Calculated properties

At the PET-OMat-S (machine-learned potential) level, Ca₄ZnAl (P4/mmm) (remark: without LO-TO splitting) shows a top optical phonon of 203 cm-1.

At the PET-OMAD-S (machine-learned potential) level, Co₂NiCu₃Sn₆ (R3̄) (remark: without LO-TO splitting) shows a top optical phonon of 245 cm-1.

According to PET-OMat-S (machine-learned potential), Sr₂CaO₃ (P3̄m1) (under biaxial strain of +0.5% in the (0001) plane) (remark: without LO-TO splitting) has a top optical phonon of 445 cm-1.

According to PET-OMat-S (machine-learned potential), HfNiCuIn (F4̄3m) ((001)-plane biaxial strain: -3%, cell clamped out of plane) (remark: without LO-TO splitting) has a top optical phonon of 203 cm-1.

At the DFT-LDA level, MoCl3 (R-3c) (remark: without LO-TO splitting) shows a top optical phonon of 367 cm-1.

According to GGA-PBEsol, Cu₄AlGaS₆ (Cm) (under biaxial strain of -1.2% in the (001) plane) (remark: without LO-TO splitting) has a top optical phonon of 450 cm-1.

According to HSE06+D3, SiH3Br (Cmc21) (at 1 GPa) (remark: without LO-TO splitting) has a top optical phonon of 2312 cm-1.

Experiment gives RbN3 (I4/mcm) a highest zone-centre phonon of 2008 cm⁻¹ (infrared). According to r²SCAN, alpha-RbN₃ (remark: without LO-TO splitting) has a top optical phonon of 2100 cm-1.

At the GGA-PBEsol level, WCrSi₂C₄ (P3m1) (remark: without LO-TO splitting) shows a top optical phonon of 790 cm-1.

According to vdW-DF2, Ta₂GeC (P6₃/mmc) (remark: without LO-TO splitting) has a top optical phonon of 567 cm-1.

According to PET-MAD-S 1.6 (machine-learned potential), AlLaPtAu (R3m) (remark: without LO-TO splitting) has a top optical phonon of 276 cm-1.

At the PET-OMAD-S (machine-learned potential) level, Pb₂HgSnS₄ (Pmm2) (remark: without LO-TO splitting) shows a top optical phonon of 221 cm-1.

In experiments on unstrained CaO (Fm-3m), the highest zone-centre phonon is 295 cm⁻¹ (infrared dielectric response). At the r²SCAN level, rock-salt CaO (under uniaxial strain of -1.6% in the [110] direction) (remark: without LO-TO splitting) shows a top optical phonon of 299 cm-1.

At the r²SCAN level, Sr2HfPtO6 (C2/m) (+1.5% biaxial strain in the (001) plane) (remark: without LO-TO splitting) shows a top optical phonon of 800 cm-1.

According to B3LYP, In₃AlPAs₃ (Pmm2) (remark: without LO-TO splitting) has a top optical phonon of 371 cm-1.

Experimentally, unstrained TaS2 (2H, P63/mmc) has a highest zone-centre phonon of 400 cm⁻¹ (Raman spectroscopy). At the r2SCAN+D3(BJ) level, TaS₂ (R3̄m) (shear strain of +2.25% between the [112̄0] and [11̄00] directions) (remark: without LO-TO splitting) shows a top optical phonon of 383 cm-1.

According to PET-MAD-S 1.6 (machine-learned potential), In2Ga3AlP6 (Pmm2) (remark: without LO-TO splitting) has a top optical phonon of 434 cm-1.

At the GGA-PBEsol level, ZnZr₃ (Pmm2) (remark: without LO-TO splitting) shows a top optical phonon of 182 cm-1.

At the HSE level, HfWSi₂C₄ (P3m1) (remark: without LO-TO splitting) shows a top optical phonon of 779 cm-1.

According to HSE, V₂Pb (I4/mmm) (constrained to the Ta₂Pb lattice) (remark: without LO-TO splitting) has a top optical phonon of 190 cm-1.

According to r²SCAN, Ba₂CaSbBr₂Cl (P4/mmm) (remark: without LO-TO splitting) has a top optical phonon of 152 cm-1.

At the MACE-MPA-0 (machine-learned potential) level, MgCdPd₃Si (R3m) (remark: without LO-TO splitting) shows a top optical phonon of 330 cm-1.

According to GFN1-xTB (tight binding), ordered InP₀.₅As₀.₅ (C2/m) (remark: without LO-TO splitting) has a top optical phonon of 464 cm-1.

According to PET-OMat-S (machine-learned potential), Mg₃Y₆Cu₂Ni (Cmmm) (under biaxial strain of -1% in the (010) plane) (remark: without LO-TO splitting) has a top optical phonon of 234 cm-1.